PBEsol, at 300 K with vibrations predicts that ScCoC2 [Amm2] has a vibrationally corrected PBEsol equilibrium volume at 300 K of 10.31 Å³/atom. In experiments on ZrSi (Pnma), the volume is 17.41 Å³/atom (diffraction). PBEsol, at 300 K with vibrations gives alpha-ZrSi a vibrationally corrected PBEsol equilibrium volume at 300 K of 17.43 Å³/atom. Measurements on NdSe (Fm-3m) find a volume of 25.40 Å³/atom (diffraction). PBEsol, at 300 K with vibrations gives B1 NdSe a vibrationally corrected PBEsol equilibrium volume at 300 K of 25.88 Å³/atom. PBEsol, at 300 K with vibrations gives Ni3Si7P10 [#25] a vibrationally corrected PBEsol equilibrium volume at 300 K of 17.24 Å³/atom. PBEsol, at 300 K with vibrations gives MgCu4P2 [#136] a vibrationally corrected PBEsol equilibrium volume at 300 K of 13.54 Å³/atom. PBEsol, at 300 K with vibrations predicts that HfCu2Si2 [#139] has a vibrationally corrected PBEsol equilibrium volume at 300 K of 14.03 Å³/atom. PBEsol, at 300 K with vibrations predicts that PaRu [Cmcm] has a vibrationally corrected PBEsol equilibrium volume at 300 K of 20.12 Å³/atom. PBEsol, at 300 K with vibrations gives CdTl3Bi [#107] a vibrationally corrected PBEsol equilibrium volume at 300 K of 28.79 Å³/atom. PBEsol, at 300 K with vibrations gives Zr3As2 [#62] a vibrationally corrected PBEsol equilibrium volume at 300 K of 19.76 Å³/atom. PBEsol, at 300 K with vibrations gives GdCo12B6 [#166] a vibrationally corrected PBEsol equilibrium volume at 300 K of 9.68 Å³/atom. When Eu3Rh8B6 (Fmmm) is measured, the volume is 13.71 Å³/atom (diffraction). PBEsol, at 300 K with vibrations predicts that Eu3Rh8B6 [#69] has a vibrationally corrected PBEsol equilibrium volume at 300 K of 13.52 Å³/atom. PBEsol, at 300 K with vibrations gives Rb2Sr(TeO3)2 [#148] a vibrationally corrected PBEsol equilibrium volume at 300 K of 20.70 Å³/atom. PBEsol, at 300 K with vibrations gives Ac3TiBi5 [#193] a vibrationally corrected PBEsol equilibrium volume at 300 K of 31.42 Å³/atom. Experiment gives Pd2Ga (Pnma) a volume of 14.43 Å³/atom (295 K, diffraction). PBEsol, at 300 K with vibrations gives Pd2Ga [#62] a vibrationally corrected PBEsol equilibrium volume at 300 K of 14.48 Å³/atom. PBEsol, at 300 K with vibrations gives ScTi2B6 [P6/mmm] a vibrationally corrected PBEsol equilibrium volume at 300 K of 8.92 Å³/atom. PBEsol, at 300 K with vibrations predicts that NaPd2Si2 [#139] has a vibrationally corrected PBEsol equilibrium volume at 300 K of 16.91 Å³/atom. PBEsol, at 300 K with vibrations predicts that CaNbN2 [#166] has a vibrationally corrected PBEsol equilibrium volume at 300 K of 11.99 Å³/atom. PBEsol, at 300 K with vibrations predicts that TaAs [I41md] has a vibrationally corrected PBEsol equilibrium volume at 300 K of 17.13 Å³/atom. PBEsol, at 300 K with vibrations predicts that Ir4Zn3Ge [Im-3m] has a vibrationally corrected PBEsol equilibrium volume at 300 K of 13.59 Å³/atom. PBEsol, at 300 K with vibrations predicts that Ca2LaAlO5 [#99] has a vibrationally corrected PBEsol equilibrium volume at 300 K of 12.78 Å³/atom. PBEsol, at 300 K with vibrations predicts that ordered YThSb0.5As1.5 [#166] has a vibrationally corrected PBEsol equilibrium volume at 300 K of 26.40 Å³/atom. PBEsol, at 300 K with vibrations predicts that Cu3Si5P8 [#25] has a vibrationally corrected PBEsol equilibrium volume at 300 K of 17.73 Å³/atom. PBEsol, at 300 K with vibrations gives NdScNi4 [#216] a vibrationally corrected PBEsol equilibrium volume at 300 K of 14.55 Å³/atom. PBEsol, at 300 K with vibrations predicts that WPdP8 [P-31c] has a vibrationally corrected PBEsol equilibrium volume at 300 K of 15.19 Å³/atom.